First-principles data

compound & symmetry & system & theory & remark & computed smallest direct gap [eV] & lab value \\
\hline
Ga2PAs & R3m & on the lattice of In2PAs & HSE06 & - & 0.161 & GaP0.5As0.5 (alloy, F-43m): smallest direct gap = 2.04 eV (polycrystal, 1e+17 carriers per cm³, 300 K, electroreflectance) \\
In6P3As2Sb & P1 & - & HSE06 & - & 0.467 & - \\
39R-SiC & R3m & - & mBJ & - & 3.943 & SiC (3C, F-43m): smallest direct gap = 6.0 eV (298 K) \\
BeCd2S2Se & P3m1 & - & PW91 & - & 0.916 & - \\
anatase TiO2 & I41/amd & on the lattice of NbO2 & r2SCAN & - & 2.520 & unstrained TiO2 (anatase, I41/amd): smallest direct gap = 3.5 eV \\
Al2PAs & P3m1 & +1.5% [11-20] uniaxial strain & HSEsol & - & 2.822 & - \\
In3GaN4 & P-43m & - & HSE06 & - & 1.001 & - \\
Bi2Te2Se & R3m & uniaxial [1-100] strain of +1.6%, laterally clamped & LDA & - & 0.254 & unstrained Bi2Te2Se (kawazulite, rhombohedral tetradymite-type, R-3m): band gap = 0.3 eV (single crystal, 295 K, infrared reflectance with Kramers-Kronig analysis) \\
K2Te & Fm-3m & - & MS2 & - & 2.705 & - \\
PbSnTe2 & R-3m & - & PBE & - & 0.437 & - \\
ZnCd3S4 & Cm & +2% [001] uniaxial strain & HSE06@PBE & - & 2.237 & - \\
2H-AlN & - & +1.5% biaxial strain parallel to (0001), zero out-of-plane strain & GW (G₀W₀@PBE) & - & 5.126 & unstrained AlN (2H, P63mc): band gap = 6.2 eV (direct) \\
InF3 & Pm-3m & -3.6% (001) biaxial strain & GW (G₀W₀@PBE) & - & 8.616 & unstrained InF3 (R-3c): band gap = 8.2 eV \\
Ga3AlAs4 & Amm2 & uniaxial [001] strain of -4.5%, laterally clamped & HSE06@PBE & - & 1.280 & Ga0.75Al0.25As (alloy, F-43m): band gap = 1.81 eV (film, 300 K, direct, reflectivity) \\
ZrTiO4 & P2/c & - & HSE06 & - & 4.459 & ZrTiO4 (alloy, Pbcn): band gap = 3.65 eV (diffuse reflectance at room temperature) \\
MoSe2 & - & ultrathin sheet & r2SCAN & - & 1.526 & - \\
HfZrCl8 & P2 & - & PBE0 & - & 5.673 & - \\
tetragonal perovskite BaTiO3 & - & lattice fixed to that of PbTiO3 & HSE06 & - & 4.004 & unstrained BaTiO3 (tetragonal, P4mm): smallest direct gap = 3.13 eV (single crystal, 298 K, from k^2 extrapolation, optical absorption edge) \\
MgZnSe2 & P3m1 & - & PBEsol+U & - & 1.545 & - \\
Cd3F2Br2Cl2 & Fmmm & - & HSE06@PBE & - & 3.547 & - \\
Ba2HfZrO6 & P4/mmm & lattice fixed to that of Pb2HfZrO6 & PBEsol & - & 3.465 & - \\
SnSi4Ge11 & Pm & - & HSE06 & - & 0.664 & - \\
CdZn2Se3 & P3m1 & - & HSE06@PBE & - & 1.845 & - \\
BaSrGe2S6 & P-6m2 & - & LAK & doubtful: the gap is so narrow that the bands may be crossed or inverted & 0.192 & - \\
LiHNb2O6 & R3 & pressurized to 6 GPa & PBEsol & - & 3.185 & - \\
InGa2AlAs4 & Cm & - & GW (G₀W₀@PBE) & - & 1.464 & - \\
SnO2 & P6222 & - & r2SCAN & - & 2.627 & SnO2 (P42/mnm): band gap = 3.7 eV (n-type) \\
WSn2 & P6222 & - & r2SCAN & - & 0.537 & - \\
In5AlN6 & P-4m2 & +1.5% (001) biaxial strain & LDA & - & 0.215 & - \\
GeF2 & Fm-3m & - & GW (G₀W₀@PBE) & - & 5.849 & - \\
1T-HfSe2 & P-3m1 & -1% [11-20] uniaxial strain & GW (G₀W₀@PBE) & - & 1.989 & unstrained HfSe2 (1T, P-3m1): smallest direct gap = 2.02 eV (reflectivity) \\
MgZnSn2O6 & R3 & pressurized to 2 GPa & HSE06@PBE & - & 3.956 & - \\